DFT results

| Formula | Symmetry | Case | Theory | Remark | Volume [Å^3/atom] | observed |
|---|---|---|---|---|---|---|
| GaInAg<sub>2</sub>S<sub>4</sub> | I-4, No. 82 | under 1 GPa | PET-OMAD-S (machine-learned potential) | - | 22 | - |
| AlGa<sub>5</sub>As<sub>6</sub> | C222, No. 21 | - | PBE | - | 24 | - |
| WHfSi | Ima2, No. 46 | - | PET-OMAD-S (machine-learned potential) | - | 16 | - |
| Mo<sub>6</sub>Ti | Fmmm, No. 69 | biaxial ε<sub>∥</sub> = -2.4%, (010) plane | EAM (force field) | - | 15 | - |
| Sn<sub>2</sub>GeSe<sub>3</sub> | P-3m1, No. 164 | biaxial ε<sub>∥</sub> = +1.5%, (10-10) plane | PBEsol | - | 25 | - |
| Hg3SSeTe | P3m1 | - | r2SCAN | - | 30 | - |
| ScInO<sub>3</sub> | P6<sub>3</sub>/mmc, No. 194 | biaxial ε<sub>∥</sub> = +0.5%, (0001) plane | MACE-MPA-0 (machine-learned potential) | - | 13 | - |
| Ga<sub>3</sub>AsSb<sub>2</sub> | P3m1, No. 156 | - | PET-OMAD-S (machine-learned potential) | - | 27 | - |
| Lu2Ge2O5 | P-3m1 | at 4 GPa | PBEsol | - | 13 | - |
| Hf<sub>2</sub>SSe<sub>2</sub>Te | P3m1, No. 156 | - | rev-vdW-DF2 | - | 25 | - |
| R8 silicon | - | +1% [0001] uniaxial strain | Stillinger-Weber (force field) | - | 18 | unstrained Si (Fd-3m): volume 20.02 Å³/atom (298 K, diffraction) |
| gallium (Ga) | I-43d, No. 220 | - | LDA | - | 17 | Ga (Cmcm): volume 18.63 Å³/atom (220 K, diffraction) |
| TaCdO<sub>3</sub> | Pm-3m, No. 221 | - | SCAN | - | 13 | - |
| Zr<sub>2</sub>SrBaO<sub>6</sub> | Fm-3m, No. 225 | - | WC | - | 14 | - |
| MoTiN<sub>2</sub> | P-3m1, No. 164 | - | PBE | - | 10 | - |
| HfV2O6 | C222 | - | SevenNet-l3i5 (machine-learned potential) | - | 21 | - |
| Cd<sub>2</sub>STe | P-4m2, No. 115 | - | LAK | - | 32 | - |
| Co<sub>3</sub>RuLi<sub>4</sub>O<sub>8</sub> | R-3m, No. 166 | - | PBE+U | - | 9 | - |
| Pd<sub>3</sub>As | I-4, No. 82 | biaxial ε<sub>∥</sub> = -1%, (001) plane | r2SCAN | - | 15 | - |
| Al<sub>2</sub>Ga<sub>2</sub>InAs<sub>5</sub> | Cm, No. 8 | biaxial ε<sub>∥</sub> = -1%, (001) plane | PBE | - | 24 | - |
| PtLiO<sub>6</sub>Cl | P312, No. 149 | - | PBEsol+U | - | 10 | - |
| Ni | Fm-3m | - | PBEsol | - | 10 | volume 10.94 Å³/atom (diffraction) |
| AlGaPSb | P3m1, No. 156 | - | PBE | - | 26 | - |
| BST50 (BaSrTi<sub>2</sub>O<sub>6</sub>) | Fm-3m, No. 225 | +0.5% [110] uniaxial strain | PBE | - | 13 | - |
| cubic Laves phase V<sub>2</sub>Zr | - | - | MACE-MPA-0 (machine-learned potential) | - | 17 | volume 17.01 Å³/atom (diffraction) |
| HFeS<sub>2</sub> | Cmcm, No. 63 | - | PBEsol | doubtful | 13 | - |
| zirconium germanate (ZrGeO<sub>4</sub>) | Cmmm, No. 65 | - | LDA | - | 11 | ZrGeO4 (I41/a): volume 10.41 Å³/atom (diffraction) |
| zinc-blende GaAs | F-43m | - | PET-OMAD-S (machine-learned potential) | - | 23 | volume 22.59 Å³/atom (diffraction) |
| Na2Nb3S6 | R32 | - | PET-MAD-S 1.6 (machine-learned potential) | - | 20 | - |
| trimanganese silicide (Mn<sub>3</sub>Si) | Fm-3m, No. 225 | - | PBEsol | doubtful | 11 | volume 11.71 Å³/atom (diffraction) |
| PtPb4 | P4/nbm | at 1.5 GPa | PBEsol | - | 26 | PtPb4 (P4/nbm) at ambient pressure: volume 26.55 Å³/atom (diffraction) |
| 1T-hafnium disulfide | P-3m1, No. 164 | - | LDA | - | 21 | - |